DFT results

formula	space group	theory	remark	net magnetic moment μ [μB per atom]	lab value
Cr5Si3	I4/mcm	PBEsol	-	0.00	-
B20 MnSi	P213, No. 198	HSE06+D3	in its own antiferromagnetic order	0.00	saturation moment per atom 0.2 μB (below Curie temperature)
Ni2TiSn	Fm-3m	B3LYP	-	0.00	-
LaCoGe3	I4mm, No. 107	RPBE	-	0.00	-
cubic CoO	Fm-3m, No. 225	rVV10	in its own antiferromagnetic order	0.00	-
Pd	Fm-3m	revPBE+D3	-	0.00	-
rhodochrosite (MnCO3)	R-3c, No. 167	r2SCAN0	in its own antiferromagnetic order	0.00	-
UB4	P4/mbm, No. 127	revTPSS	-	0.00	-
terbium iron garnet (Tb3Fe5O12)	-	AM05	4f moments left out	0.25	saturation moment per atom 0.91 μB (garnet, saturation moment at 0 K)
chalcocyanite (CuSO4)	-	MS2	in its own antiferromagnetic order	0.00	-
Cr2GeC MAX phase	P63/mmc	BLYP	in its own antiferromagnetic order	0.00	-
rhombohedral TiF3	-	MS2	-	0.25	-
monoclinic MoO2	P21/c	rVV10	-	0.00	-
rock-salt NbC	Fm-3m, No. 225	OFR2	-	0.00	-
tetragonal CsO2	I4/mmm, No. 139	rev-vdW-DF2	-	0.33	-
cementite (Fe3C)	-	rev-vdW-DF2	-	1.33	saturation moment per atom 1.2 μB (cementite, 291 K, average per Fe atom at 18 C)
L21 Co2FeGe	-	OFR2	-	1.46	saturation moment per atom 1.425 μB (full-Heusler)
Heusler Fe2MnSi	-	revTPSS	in its own antiferromagnetic order	0.00	saturation moment per atom 0.44 μB (L2_1)
Mn3Sn	P63/mmc, No. 194	r2SCAN+D4	in its own antiferromagnetic order	0.00	-
L12 TaRh3	-	B3LYP	-	0.00	-
C15 TaV2	-	BLYP	-	0.00	-
Mo5Ge3	P63/mcm	RPBE	-	0.00	-
La3Si2	P4/mbm, No. 127	LAK	-	0.14	-
L12 TmPt3	-	B3LYP	4f moments left out	0.00	-
Fe2P	P-62m	r2SCAN+D3	-	1.04	saturation moment per atom 0.98 μB (single crystal, 4.2 K, magnetization along the principal axes)
honeycomb Li2IrO3	-	PBE+D3	in its own antiferromagnetic order	0.00	-
LuCoC2	Amm2, No. 38	optB88-vdW	-	0.00	-
YMnO3	P63cm, No. 185	revTPSS	-	0.27	YMnO3 (hexagonal, P63cm): saturation moment per atom 0.04 μB (in a saturating field, average per Mn over oxygen-deficient strained film on Al2O3 with coexisting ferromagnetic and antiferromagnetic regions, SQUID magnetometry)
Heusler Ni2HfGa	-	r2SCAN0	-	0.05	-
spinel MnCr2S4	Fd-3m, No. 227	HSE06+D3	D3 may have made this false	1.57	saturation moment per atom 0.186 μB (spinel, low temperature, canted Mn sublattice)
GdAgGe	P-62m, No. 189	RPBE	in its own antiferromagnetic order	0.00	-
C15b ZrNi5	-	B3LYP	-	0.33	-